Experiment gives unstrained Fe0.5Pd0.5 (alloy, Fm-3m) a saturation moment per atom of 1.604 μB. According to PBEsol, iron palladium [P6<sub>3</sub>/mmc] (+2% biaxial strain parallel to (0001), zero out-of-plane strain) has a net magnetization of 1.61 Bohr magnetons per atom. According to LDA, CoRuCuAl [I-4m2] (at the lattice parameters of CoNiCuAl) has a net magnetization of 0.21 Bohr magnetons per atom. At the r2SCAN level, Fe2RuPd [Pmmm] (on the lattice of Fe2CoPd) shows a net magnetization of 1.50 Bohr magnetons per atom. At the PBEsol level, manganese metastannate [R3c] (remark: not the ground state) shows a net magnetization of 0.99 Bohr magnetons per atom. According to PBEsol, MnCo<sub>2</sub>Pd [Pmm2] (at the lattice parameters of MnCo<sub>2</sub>Ni) has a net magnetization of 1.17 Bohr magnetons per atom. When unstrained Ni3Fe (Cu3Au type, Pm-3m) is measured, the saturation moment per atom is 1.2 μB (ordered, approximate). At the PBE level, L12 Ni<sub>3</sub>Fe [Pm-3m] (+2.4% isotropic strain within the (001) plane) shows a net magnetization of 1.21 Bohr magnetons per atom. According to LDA, NiCoO<sub>2</sub> [R-3m] (at the lattice parameters of PtCoO<sub>2</sub>) has a net magnetization of 0.00 Bohr magnetons per atom. At the PBE level, CrTa [Cmmm] (at the lattice parameters of GaTa) shows a net magnetization of 0.00 Bohr magnetons per atom. According to r2SCAN, thallium(I) metavanadate [Pbcm] has a net magnetization of 0.00 Bohr magnetons per atom. According to PBE+D3(BJ), ReMo2SnS8 [P-6m2, No. 187] has a net magnetization of 0.03 Bohr magnetons per atom. According to PW91, NbMn<sub>2</sub>Al [Fm-3m] has a net magnetization of 0.50 Bohr magnetons per atom. At the PBE level, Mn<sub>3</sub>RuGe<sub>4</sub> [R3] (at a pressure of 4 GPa) shows a net magnetization of 0.86 Bohr magnetons per atom. According to PBE, Pb2FeTaO6 [Pmm2] (-1% biaxial strain in the (010) plane) (remark: not the ground state) has a net magnetization of 0.42 Bohr magnetons per atom. In the lab, unstrained CoMnO3 (ilmenite, R-3) shows a saturation moment per atom of 0.144 μB (extrapolated to 0 K and infinite field). At the PBEsol level, ilmenite-type CoMnO<sub>3</sub> (-0.8% isotropic strain within the (0001) plane) (remark: not the ground state) shows a net magnetization of 1.17 Bohr magnetons per atom. According to PBE, MnFe2 [Fmmm] (+3% shear strain between [001] and [100]) has a net magnetization of 1.72 Bohr magnetons per atom. At the PBEsol level, Hf2VN3 [I4/mmm] shows a net magnetization of 0.15 Bohr magnetons per atom. When unstrained Fe0.75Pt0.25 (alloy, Fm-3m) is measured, the saturation moment per atom is 2.2 μB (magnetization). According to TPSS, L12 Fe3Pt [Pm-3m] (-1% uniaxial strain along [001]) has a net magnetization of 2.08 Bohr magnetons per atom. Measurements on La2MnCoO6 (P21/c) find a saturation moment per atom of 0.568 μB (powder, 5 K, vibrating-sample magnetometry at 5 T). According to PBE, La<sub>2</sub>MnCoO<sub>6</sub> [R-3] has a net magnetization of 0.60 Bohr magnetons per atom. At the LDA (VWN) level, GdCuPb [P6<sub>3</sub>/mmc] shows a net magnetization of 2.35 Bohr magnetons per atom. According to PBEsol, Co<sub>3</sub>Ni<sub>4</sub>Cu<sub>3</sub> [P3m1] (+1% isotropic strain within the (0001) plane) has a net magnetization of 0.70 Bohr magnetons per atom. According to PBE+D2, CoAg<sub>2</sub> [P-3m1] (remark: not the ground state) has a net magnetization of 0.57 Bohr magnetons per atom. According to PBE+U, Sr<sub>2</sub>VIrO<sub>6</sub> [C2/m] has a net magnetization of 0.00 Bohr magnetons per atom. According to PBE, Mn<sub>3</sub>FeGe<sub>4</sub> [R3] (at a pressure of 4 GPa) has a net magnetization of 0.89 Bohr magnetons per atom. At the PBE+U level, K<sub>3</sub>Cr<sub>2</sub>O<sub>2</sub>F<sub>7</sub> [C2/c] shows a net magnetization of 0.29 Bohr magnetons per atom. According to PBEsol, siderite (FeCO3) [R-3c] (+2% biaxial strain in the (11-20) plane) has a net magnetization of 0.80 Bohr magnetons per atom. According to PBE, Mn<sub>3</sub>Pt<sub>9</sub>B<sub>5</sub> [Amm2] has a net magnetization of 0.25 Bohr magnetons per atom. At the WC level, CoNiAl<sub>2</sub> [P2/m] (-1.5% isotropic strain within the (010) plane) shows a net magnetization of 0.13 Bohr magnetons per atom. At the PBEsol level, Ru<sub>2</sub>Co<sub>3</sub>Au<sub>3</sub> [P4mm] shows a net magnetization of 0.91 Bohr magnetons per atom. According to PBEsol, LiV<sub>2</sub>O<sub>4</sub> [Fd-3m] (+0.75% isotropic strain within the (001) plane) has a net magnetization of 0.39 Bohr magnetons per atom. According to PBEsol, CoGe [Pm-3m] has a net magnetization of 0.38 Bohr magnetons per atom. According to PBEsol, Co<sub>2</sub>PdNi [R-3m] (-2% isotropic strain within the (0001) plane) has a net magnetization of 1.04 Bohr magnetons per atom. According to vdW-DF2, RuHfPb2O6 [C2/m, No. 12] has a net magnetization of 0.20 Bohr magnetons per atom.